First-principles data

crystal; symmetry; system; method; remark; result; experiment
AlTaC2; P3m1; -; PET-OMat-S (machine-learned potential); -; "G_H 35.35 GPa; E_VRH 99.21 GPa; elastic stiffness c11 204.4 GPa; elastic stiffness c12 166.5 GPa; elastic stiffness c13 136.9 GPa; elastic stiffness c33 247.0 GPa"; -
InBPSb; R3m; -; r2SCAN; without LO-TO splitting; highest optical phonon frequency at Γ 678 1/cm; -
wurtzite gallium antimonide; -; -1.5% strain applied along the [0001] axis; vdW-DF-cx; -; computed band gap 0.00 eV; GaSb (P63mc): band gap = 0.84 eV (nanostructure, monochromated valence EELS onset)
RuRh; C2; at 4 GPa; r2SCAN; -; cell volume per atom 13.5 Å³/atom; -
Cu2NiSn; Fm-3m; -; r2SCAN; -; "density of states N(E) averaged over approximately E_F ± 0.2 eV 0.404 states/eV per atom; mean carrier speed at the Fermi energy 7.945 10⁵ m/s"; -
antiperovskite Li3OF; Pm-3m; -; SevenNet-0 (machine-learned potential); -; min. optical phonon freq. at Γ (imag. as negative) -229.8 1/cm; -
ZrTiO4 (zirconium titanate); R-3m; -; MACE-MPA-0 (machine-learned potential); -; E_f -3.17 eV atom⁻¹; ZrTiO4 (Pbcn): formation enthalpy = -2024.1 kJ/mol (298 K)
Zr5C2N3; R-3m; +3% isotropic strain within the (0001) plane; PET-OMAD-S (machine-learned potential); -; cell volume per atom 12.6 Å³/atom; -
WMo3Se8; Pmm2; -; PBE; -; hole effective mass (harmonic mean over directions) 0.857 m_0; -
GeSi11; C2; -; LDA; -; E_f 0.00 eV atom⁻¹; -
TiNbB2; P4/mmm; at the lattice parameters of TiNbC2; PBEsol; -; computed band gap 0.00 eV; -
Pb2HfTiO6; P4mm; -; PBE; -; cell volume per atom 13.9 Å³/atom; -
Al2SeS; P63mc; -; PBE+D3(BJ); -; "hole effective mass (harmonic mean over directions) 0.516 m_0; G_H 19.53 GPa; E_VRH 48.86 GPa; elastic stiffness c11 101.9 GPa; elastic stiffness c12 27.06 GPa"; -
Mn3O4; I41/amd; -; PET-OMat-S (machine-learned potential); not the ground state; cell volume per atom 11.9 Å³/atom; volume = 11.21 Å³/atom (diffraction)
CoBiTe; P2/m; +2.4% strain applied along the [100] axis; PBE; -; "maximum distance from Bi to its first-shell neighbors 2.674 angstrom; average transverse strain -0.740 %"; -
TiMoAl6; P4/mmm; -2.4% isotropic strain within the (001) plane; EAM (force field); -; "E_strain 4.796 meV/atom; avg. in-plane stress (+ = tension) -1.964 GPa"; -